According to HSE12s, rhombohedral LaPSeY (space group No. 160) has a computed bandgap energy of 0.00 eV.

At the vdW-DF3-opt1 level, tetragonal Cr₄Mg (space group No. 87) shows a computed bandgap energy of 0.00 eV.

At the SevenNet-l3i5 (machine-learned potential) level, cubic MnW₃ (space group No. 225) shows a volume per atom of 14.8 Å3/atom.

According to HSE06, rhombohedral ordered Hg₀.₂Zn₀.₈S₀.₂Se₀.₈ (space group No. 160) (under biaxial strain of +0.5% in the (101̄0) plane) has a computed direct gap Eg,dir of 1.140 eV, a strain energy per atom of 0.394 meV atom⁻¹ and a mean in-plane stress (negative in compression) of 0.532 GPa.

According to revTPSS, cubic FeW₃ (space group No. 225) (remark: not the ground state) has a DOS within ~0.2 eV of EF of 0.549 states/eV per atom, a mean Fermi speed of 3.093 10⁵ m/s, a spin polarization ratio near the Fermi energy of 17.79 % and a maximum local spin moment of 1.902 μ_B.

At the r²SCAN level, rhombohedral As₂B₅Bi₂Sb (space group No. 160) (under biaxial strain of -1% in the (0001) plane) shows a lowest Γ-point phonon frequency excluding acoustic modes (imaginary reported as negative) of 51.78 cm^-1.

According to HISS, In6AsP2Sb3 (space group C2/m) has a computed bandgap energy of 0.00 eV.

According to r²SCAN, orthorhombic Ga₄NP₂Sb (space group No. 25) has a volume per atom of 19.5 Å3/atom.

According to PET-OMAD-S (machine-learned potential), trigonal Au₂MgSi₂Sr (space group No. 164) has a c44 of 31.74 GPa, a Poisson's ratio νH in the Hill approximation of 0.276, a longitudinal wave speed cL in a polycrystal of 4.049 km/s, a shear sound speed (polycrystalline) of 2.253 km/s and a Debye temperature derived from elastic moduli of 276.3 K.

As measured, HfO3Sr (Pnma) has a band gap of 6.1 eV (film, spectroscopic ellipsometry). According to LAK, orthorhombic HfO₃Sr (space group No. 63) has a computed direct gap Eg,dir of 3.989 eV.

In experiments on AuZr3 (Pm-3n), the volume is 20.64 Å³/atom (diffraction). According to HSE06, tetragonal AuZr₃ (space group No. 123) has a volume per atom of 21.5 Å3/atom.

As measured, unstrained Se (P3221) has a volume of 27.10 Å³/atom (diffraction). According to r2SCAN+rVV10, trigonal Se (space group P3121) (+0.8% biaxial strain in the (11-20) plane) has a volume per atom of 27.0 Å3/atom.

At the DD-r2SCANH level, rhombohedral LiSeTeY (space group No. 160) shows a computed direct gap Eg,dir of 3.393 eV.

At the SevenNet-0 (machine-learned potential) level, tetragonal AgNbPtRh (space group No. 119) (remark: without LO-TO splitting) shows a highest-frequency Γ mode without LO–TO splitting of 166 cm^-1.

Measurements on S4V (C2/c) find b = 10.42 Å (structure refinement, on the paper's own axes) and a density of 2.82 g/cm³ (patronite). According to r2SCAN+D3(BJ), patronite S₄V has a unit-cell edge length a of 12.68 angstrom, a b of 10.39 angstrom, a unit-cell parameter c of 6.765 angstrom, a density of 2.884 g cm⁻³, an average nearest-neighbor distance of 2.093 angstrom and a ∠(a, c) of the conventional cell of 112.2 °.

According to r²SCAN, trigonal As₂CaLaZn₂ (space group No. 164) has a formation energy of -0.89 eV atom⁻¹.